First-principles data

| Formula | Symmetry | Case | observed | Theory | Atomic volume [Å³ per atom] |
|---|---|---|---|---|---|
| hR3-calcium disilicide | - | - | CaSi2 (P-3m1): volume 22.25 Å³/atom (diffraction) | r2SCAN meta-GGA | 22.4 |
| HfW₃Al₂C₂ | P3m1 | - | - | DFT (PBEsol) | 13.7 |
| CaP6 | Pm-3m | - | - | r2SCAN meta-GGA | 27.4 |
| B3 zinc monoxide | - | at 15 gigapascals | ZnO (P63mc) at ambient pressure: volume 11.90 Å³/atom (293 K, diffraction) | DFT (PBEsol) | 10.8 |
| wurtzite gallium mononitride | P6₃mc | at 9 gigapascals | GaN (P63mc) at ambient pressure: volume 11.52 Å³/atom (diffraction) | r2SCAN meta-GGA | 11.0 |
| Hf₃Ge | Pm3̄n | - | - | DFT (PBEsol) | 19.4 |
| B3 aluminum monophosphide | - | - | - | PET-OMAD-S+D3(BJ) (machine-learned potential) | 20.0 |
| cubic boron monoarsenide | F4̄3m | +1.5% (001) biaxial strain | unstrained BAs (F-43m): volume 13.63 Å³/atom (diffraction) | r2SCAN meta-GGA | 14.0 |